Computed values

GGA-PBE gives Hf3TiAl2C2 in P-3m1, #164 (P-3m1-ordered, unlike-pair fraction 0%) (remark: doubtful: it includes the strain energy of another functional's geometry) a ΔEf of -0.70 eV per atom.
GGA-PBE predicts that cubic strontium chloride has a conduction-band effective mass of 0.39 m₀.
LDA gives PbHgSeTe in P6_3mc, #186 ((0001) biaxial strain, ε = +1.6%) a calculated energy band gap of 0.42 eV.
GGA-PBE predicts that Ga2AlBAs4 in Pm, #6 (-0.75% strain applied along the [100] axis) has a longest Al bond length in the first coordination shell of 2.464 Å and an average lateral strain of 0.229 %.
HSE predicts that AgGaSeTe in Cm, #8 has a calculated energy band gap of 0.00 eV.
r²SCAN gives wolframite nickel tungstate (+1% strain applied along the [100] axis) (remark: not the ground state) an average volume per atom of 10.6 Å^3/atom. Measurements on unstrained NiWO4 (P2/c) find a volume of 10.65 Å³/atom (diffraction).
GGA-PBEsol gives Ti3VC4 in Pm-3m, #221 a lowest zone-center optical phonon frequency (negative if imaginary) of 274.2 cm⁻¹.
HSE06@PBE gives hydrogen fluoride in Cmc2_1, #36 a calculated minimum direct energy gap of 10.27 eV.
LDA gives 2H-SiGe an average volume per atom of 21.1 Å^3/atom.
GGA-PBE gives a sheet of Hf2S2SeTe (-1.2% biaxial strain in its plane) a calculated energy band gap of 0.00 eV.
HSE06@PBE predicts that ZrGe3Si2N8 in Pm, #6 has a calculated minimum direct energy gap of 3.505 eV.
GGA-PBE gives FeZnSb4 in P21/c a lattice parameter a of 10.11 Å, a lattice parameter b of 8.571 Å, a c lattice constant of 8.772 Å and a lattice angle β of the conventional cell of 102.8 degrees.
GGA-PBE predicts that Ni3Cu5 in P2/m, #10 has an average volume per atom of 11.4 Å^3/atom.
GGA-PBEsol predicts that CuGa2SiN4 in P-6m2, #187 ((0001) biaxial strain, ε = +0.75%) has a lattice strain Δd/d0 of the (0001) planes of -0.540 %.
HSE predicts that rutile SnO2 in P42/mnm has a calculated minimum direct energy gap of 2.651 eV. In experiments on SnO2 (P42/mnm), the band gap is 3.7 eV (rutile).
HSE gives a two-dimensional crystal of Ge2SbScSe5 (+1% in-plane biaxial strain) a calculated minimum direct energy gap of 0.949 eV.